- Zr6CB5 [P4/mmm]: DFT (PBEsol) bulk modulus K 178 GPa
- SrIrGe3 [Fmm2]: DFT (r2SCAN) electronic density of states near the Fermi level (within about 0.4 eV) 0.356 states/eV per atom, maximum zone-centre phonon frequency ω<sub>max</sub> of the modelled cell 248.7 cm⁻¹
- stannite Cu<sub>2</sub>HgGeS<sub>4</sub> [No. 121]: hybrid DFT (HSE06) cell volume per atom 20 Å³ per atom [measured: volume = 19.84 Å³/atom (diffraction)]
- Li<sub>2</sub>ZnGeTe<sub>4</sub> [No. 121]: DFT (r2SCAN) crystal density 4.657 g/cc, average nearest-neighbor distance 2.645 angstrom, lattice parameter along the a axis 6.052 angstrom, c lattice constant 12.89 angstrom, Li-site bond length averaged over the 4 nearest neighbours 2.714 angstrom